Simulation summary

Within HSE06 hybrid DFT, Na₂CdS₂ (space group P3m1, No. 156) is found to have a calculated band gap of 2.0 eV.
Within DD-RSH-CAM, wurtzite zinc telluride (space group P6₃mc, No. 186) (uniaxial [0001] strain of +3%) is found to have a calculated band gap of 2.2 eV. Measurements on ZnTe (P63mc) find a band gap of 2.3 eV (nanostructure, micro-photoluminescence of single nanowires at room temperature).
ordered Hg₀.₅Cd₀.₅Te (space group P3m1, No. 156) (cell parameters taken from PbCdTe₂) was studied in optB86b-vdW, where its calculated band gap equals 0.0 eV.
Within DFT-LDA, ordered In₀.₅Al₀.₅Se (space group Pnma, No. 62) is found to have a calculated band gap of 0.7 eV.
Ag₂CdGeS₄ (space group I-4, No. 82) was studied in r2SCAN+rVV10, where its calculated band gap equals 1.2 eV. When Ag2CdGeS4 (orthorhombic, Pna2_1, Pna21) is measured, the band gap is 2.32 eV.
CaTiPd₂ (space group P4/mmm, No. 123) was studied in HSE12, where its calculated band gap equals 0.0 eV.
Within HSE06 hybrid DFT, BaIr₂Pd (space group R3m, No. 160) is found to have a calculated band gap of 0.0 eV.
Within GW (G0W0@r2SCAN), NaMgBN₂ (space group I-4m2, No. 119) is found to have a calculated band gap of 3.9 eV.
Within HSE06 hybrid DFT, α-titanium (+2.4% biaxial strain in (10-10), no Poisson relaxation) is found to have a calculated band gap of 0.0 eV. When unstrained Ti (P63/mmc) is measured, the band gap is 0 eV (a metal, no gap).
Within DFT (PBEsol), Sc₄SbTe₄ (space group C2/m, No. 12) (ε = -3% along [001], all other strain components zero) is found to have a calculated band gap of 0.0 eV.
SmIr2Ge2 (space group I4/mmm) was studied in PBEsol+SOC, where its calculated band gap equals 0.0 eV.
ZrNbV₄ (space group F-43m, No. 216) (uniaxial [111] strain of -0.5%) was studied in DFT (PBEsol), where its calculated band gap equals 0.0 eV.
Within DD-RSH-CAM, rubidium chloride (RbCl) (space group P6₃/mmc, No. 194) is found to have a calculated band gap of 8.3 eV. Experiment gives RbCl (Fm-3m) a band gap of 8.3 eV.
LuLaO₂ (space group R-3m, No. 166) was studied in DFT-LDA, where its calculated band gap equals 0.0 eV.
K₂MgGeSe₃S (space group Cm, No. 8) was studied in HSE06 hybrid DFT, where its calculated band gap equals 3.1 eV.
ordered In₀.₃₇₅Ga₀.₆₂₅P (space group P3m1, No. 156) was studied in N12-SX, where its calculated band gap equals 1.6 eV.
Within HSE06 hybrid DFT, ZnAlAsS (space group R3m, No. 160) is found to have a calculated band gap of 2.3 eV.
Within HSE06 hybrid DFT, B2 CoFe (space group Pm-3m, No. 221) (biaxially strained by -1.2% in the (110) plane) is found to have a calculated band gap of 0.0 eV. Experiment gives unstrained CoFe (phase not stated) a band gap of 0 eV (metallic, no gap).
Within HSEsol, Zr2AlC (space group R-3m) is found to have a calculated band gap of 0.0 eV.
Within HSE03, Rh₂In₃ (space group P-3m1, No. 164) (at 8 gigapascals) is found to have a calculated band gap of 0.0 eV.
Within r2SCAN+SOC, ScZn₂ (space group P-62m, No. 189) is found to have a calculated band gap of 0.0 eV.
Within HISS, ZnPb4SSe4 (space group Imm2) is found to have a calculated band gap of 1.0 eV.
Within HSEsol, V₈Rh (space group I4/mmm, No. 139) is found to have a calculated band gap of 0.0 eV.
GaAl₂P₃ (space group P3m1, No. 156) (-3.6% biaxial strain in (0001), no Poisson relaxation) was studied in r2SCAN meta-GGA, where its calculated band gap equals 1.5 eV.